AgIO$_{4}$ [#88] was studied in DFT (r2SCAN), where its volume equals 14.2 Å3/atom. Experimentally, AgIO4 (I41/a) has a volume of 14.51 Å³/atom (diffraction). MgAlSe2Br [P3m1] was studied in r²SCAN+rVV10, where its volume equals 24.6 Å3/atom. Within DFT (r2SCAN), orthorhombic perovskite SrPbO$_{3}$ is found to have a volume of 14.8 Å3/atom. Experiment gives SrPbO3 (Pnma) a volume of 14.54 Å³/atom (diffraction). Within DFT (r2SCAN), SrCuGe [#194] is found to have a volume of 23.4 Å3/atom.